When CVMo (P3m1) (3/3 superlattice) is calculated with AM05, the density of states within about 0.4 eV of the Fermi level is 0.536 states/eV per atom.
When HfTiNi3CuGa2 (P3m1) (2/2 superlattice) is calculated with r²SCAN-L (remark: doubtful: it includes the strain energy of another functional's geometry), the energy of formation is -0.48 eV/atom.
When Ti2FeRh (Fm-3m) is calculated with r²SCAN, the net moment is 0.20 μB/atom.
When aluminium telluride (I41md) is calculated with r²SCAN, the mean electron mass is 0.40 m_e.
We ran r²SCAN on NiPdSi (P4/nmm) and found that its reflectance at 589 nm is 54.81 %, its refractive index at 589 nm is 2.819, its extinction coefficient at 589 nm is 3.220, its refractive index at 193 nm is 1.665 and its extinction coefficient at 193 nm is 1.996.
We ran GGA-PBEsol on Ni2TeSe6 (P-31m) and found that its volume is 19.7 Å³/atom.
We ran GGA-PBEsol on VFePt2 (P4/mmm) (remark: doubtful) and found that its net moment is 0.23 μB/atom.
We ran SevenNet-l3i5+D3(BJ) (machine-learned potential) on antiperovskite Ca3SnO (Pm-3m) and found that its volume is 22.0 Å³/atom. Measurements on Ca3SnO (Pm-3m) find a volume of 22.59 Å³/atom (diffraction).
When BiSbNb2O8 (Cm) (2/2 superlattice) is calculated with MS0, the onset of strong absorption (10 per μm) is 3.505 eV, the reflectance at 589 nm is 20.54 %, the refractive index at 589 nm is 2.658, the extinction coefficient at 589 nm is 0.000, the refractive index at 193 nm is 1.953 and the extinction coefficient at 193 nm is 1.803.
When La2Ir2AlGa2 (Cm) is calculated with r²SCAN, the density of states within about 0.4 eV of the Fermi level is 0.555 states/eV per atom.
When NbCu2Al (P4/mmm) is calculated with r²SCAN, the volume is 13.8 Å³/atom.
When palladium diselenide (Pa-3) is calculated with WC (remark: doubtful: it includes the strain energy of another functional's geometry), the energy of formation is -0.30 eV/atom.
We ran PET-OMAD-S (machine-learned potential) on Mg4Ru2CuAg (P4/mmm) (1 + 1 superlattice) and found that its shear modulus (Hill average) is 52.95 GPa, its Young's modulus (Hill average) is 135.7 GPa, its elastic constant C11 is 168.1 GPa, its elastic constant C12 is 54.11 GPa, its elastic constant C13 is 86.97 GPa and its elastic constant C33 is 137.3 GPa.
When scandium monotelluride (P63/mmc) is calculated with HSE, the energy of formation is -1.31 eV/atom.
When In4HgSeTeS (P2/m) (1 + 1 superlattice) is calculated with HSE, the density of states within about 0.4 eV of the Fermi level is 0.284 states/eV per atom.
When MnFeCo2Si2 (Pmc21) (1/1 superlattice) is calculated with r²SCAN, the energy of formation is -0.38 eV/atom.
We ran SevenNet-l3i5 (machine-learned potential) on AuSn2 (Fm-3m) and found that its volume is 26.2 Å³/atom. Measurements on AuSn2 (Pbca) find a volume of 23.72 Å³/atom (diffraction).
When CsKAgF5 (Pmmm) (1/1 superlattice) is calculated with LDA, the density of states within about 0.4 eV of the Fermi level is 0.433 states/eV per atom.
We ran PBEsol+D3 on Ag2AlGaO4 (P-3m1) (1/1 superlattice) and found that its volume is 11.4 Å³/atom.
When Rh3Mg2In (P4/mmm) is calculated with HSE12, the density of states within about 0.4 eV of the Fermi level is 0.300 states/eV per atom.
When UAuSn (P63/mmc) is calculated with r²SCAN, the net moment is 1.04 μB/atom.
We ran HSE on TaNbAs4 (P2/m) (1/1 superlattice) and found that its computed band gap is 0.00 eV.
When a 2D sheet of cadmium(II) bromide (bilayer, one layer rotated by 180°, Br directly above Br) is calculated with rev-vdW-DF2, the binding energy of the two layers is 0.120 J/m².
When Mo2W2Ir2PtAg (Pmm2) (1/1 superlattice) is calculated with r²SCAN, the mean distance from W to its 12 nearest neighbours is 2.780 Å.